Q: What does r2SCAN give for cubic OsTeS (space group #198) (remark: without LO-TO splitting)?
A: The highest optical phonon frequency at Γ is 352 cm^-1.

Task: estimate the r2SCAN, of the electrons alone, at long wavelengths result for rhombohedral NaBiTi2O6 (space group #148).
Answer: RI 2.566 and birefringence δ 0.123
Experimentally, Na0.5Bi0.5TiO3 (alloy, R3c) has a refractive index of 2.346 (film, at 2066 nm, ellipsometry).

Q: What does Boltzmann equation in r2SCAN give for hexagonal K2Mg3AgSb3 (space group #174) (temperature: 300)?
A: The r2SCAN average phonon linewidth-to-frequency ratio at 300 K is 12.5 %.

Task: estimate the r2SCAN result for orthorhombic Li2PdH3 (space group #71).
Answer: crystallographic density D_x 3.75 g/cm³, decomposition energy ΔE_d (compound minus competing phases) 16 meV/atom, cohesive energy 2.78 eV per atom and density of states at the Fermi level 0.12 per eV per atom

Q: What does r2SCAN give for rhombohedral SrTeO3 (space group #160)?
A: The crystallographic density D_x is 4.77 g/cm³ and the cohesive energy is 4.42 eV per atom.
Measurements on SrTeO3 (phase not stated) find a density of 4.82 g/cm³.

Q: What does PBE give for cubic ZrRu3C (space group #221)?
A: The formation energy from the elements is -0.3 eV per atom.

Q: What does HSE06 give for CaAgAs (space group P-62m)?
A: The crystallographic density D_x is 5.71 g/cm³ and the decomposition energy ΔE_d (compound minus competing phases) is -74 meV/atom.

Q: What does r2SCAN give for KLi3Au2 (space group P4/nmm)?
A: The photon-energy span of the hyperbolic band is 0.00 eV, the CIELAB chroma C*_ab is 6, the CIELAB L* is 87, the a* (redness/greenness) is 1, the colour coordinate b* is 5 and the lowest plasma energy ħω_p over all polarisations is 4.43 eV.

Q: What does r2SCAN give for cubic Y2HgS4 (space group #227)?
A: The formation energy from the elements is -1.8 eV per atom.

Q: What does HSE06 give for tetragonal Cs3Mg2Cl7 (space group #139)?
A: The calculated lowest direct bandgap is 6.24 eV.

Q: What does evGW0 give for zavaritskite (BiOF) (space group P4/nmm)?
A: The calculated electronic band gap is 4.9 eV.
As measured, it has a band gap of 3.4 eV.

Task: estimate the r2SCAN+rVV10 result for tetragonal Li2MgBr4 (space group #121).
Answer: magnetic moment 0.0 Bohr magnetons per atom

Q: What does r2SCAN+rVV10 give for tetragonal BiThTe (space group #139)?
A: The crystallographic density D_x is 10.16 g/cm³, the cohesive energy is 4.86 eV per atom and the density of states at the Fermi level is 0.528 per eV per atom.

Task: estimate the PBEsol result for rhombohedral Ba2MgCd3 (space group #166).
Answer: electron-phonon resistivity at 300 K along the direction of highest conductivity 80.89 μΩ·cm, resistivity anisotropy ρ_max/ρ_min 1.23, ρ_ph(77 K) from Ziman's resistivity formula 19.62 μΩ·cm, phonon-limited temperature coefficient of resistivity α (300 K) 0.34 % per K, Drude scattering time τ at 300 K 3.8 fs and Drude plasma frequency ω_p from PBEsol 3.87 eV

Task: estimate the r2SCAN+rVV10 result for tetragonal AgPbOBr (space group #129).
Answer: lowest optical phonon frequency at Γ 24 cm^-1, maximum phonon frequency ω_max at Γ (with NAC) 475 cm^-1 and lowest principal static relative permittivity 11.77

Task: estimate the HSE06+D3 result for GaSeBr (space group R3m).
Answer: volume 27 Å^3/atom

Task: estimate the PBEsol result for orthorhombic NaPdSn (space group #62).
Answer: mean linear thermal expansion coefficient at 300 K (full QHA, PBEsol) 16.4 ppm/K, PBEsol percentage of the other modes' thermal expansion cancelled at 300 K by phonons that stiffen on expansion 1 % and mean linear CTE mismatch vs 21 × 10⁻⁶/K at 300 K (PBEsol) 5.9 ppm/K

Q: What does r2SCAN+rVV10 give for trigonal CaIn2Te3I2 (space group #156)?
A: The formation energy from the elements is -0.9 eV per atom.

Q: What does r2SCAN give for trigonal Fe2Al (space group #164)?
A: The volume is 12 Å^3/atom.

Q: What does r2SCAN give for cubic LiNi2Si (space group #225)?
A: The bulk resistivity at room temperature is 6 μΩ·cm.

Task: estimate the r2SCAN+rVV10 result for tetragonal CaTiN2 (space group #129).
Answer: formation energy from the elements -1.7 eV per atom

Task: estimate the r2SCAN+rVV10 result for KTl2F3 (space group I4/mmm).
Answer: magnetic moment 0.0 Bohr magnetons per atom

Task: estimate the PBEsol, fully quasi-harmonic result for Ti2Ta (space group P6/mmm).
Answer: mean linear thermal expansion coefficient at 300 K (full QHA, PBEsol) 8.6 ppm/K

Task: estimate the r2SCAN+rVV10 result for trigonal NbPb4Se2 (space group #156).
Answer: crystallographic density D_x 9.53 g/cm³, decomposition energy ΔE_d (compound minus competing phases) 16 meV/atom, cohesive energy 3.98 eV per atom and density of states at the Fermi level 0.37 per eV per atom